DFT results

formula & symmetry & system & theory & mean atomic volume [A^3/atom] & experiment \\
\hline
η-AuSn$_{4}$ & Ccce & - & DFT-PBEsol & 24.9 & AuSn4 (Aea2): volume = 24.84 Å³/atom (diffraction) \\
intermetallic NiCuAl$_{2}$ & P4/mmm & -4.5% biaxial strain in the (110) plane & MACE-MPA-0 (machine-learned potential) & 11.8 & - \\
ZrTiPd2Si4 & Pm & -1% biaxial strain in the (100) plane & DFT-PBEsol & 15.3 & - \\
BiSbTe3 & R3m & - & PBE+D3 & 33.9 & - \\
VOSe & Pmn2$_{1}$ & - & DFT-PBEsol & 14.5 & - \\
SnGeO$_{4}$ & Cmmm & +0.5% uniaxial strain along [100] & AM05 & 11.2 & - \\
SiGe & P3m1 & +1.5% uniaxial strain along [0001] & GFN1-xTB (tight binding) & 23.3 & - \\
WNbTe4 & No. 187 & under 4 GPa & DFT (LDA) & 23.4 & - \\
Bi$_{2}$Te$_{3}$ (bismuth telluride) & R-3m & - & PBE+D3(BJ) & 33.6 & volume = 33.87 Å³/atom (diffraction) \\
intermetallic Pt$_{3}$Zn$_{3}$Sn$_{2}$ & Pmm2 & -1% uniaxial strain along [100] & DFT-r2SCAN & 16.7 & - \\
Sc2BiFeO6 & Cm & -1% biaxial strain in the (001) plane & DFT-PBEsol & 16.8 & - \\
Ti$_{3}$SiO$_{8}$ & C2/m & - & DFT-PBE & 10.0 & - \\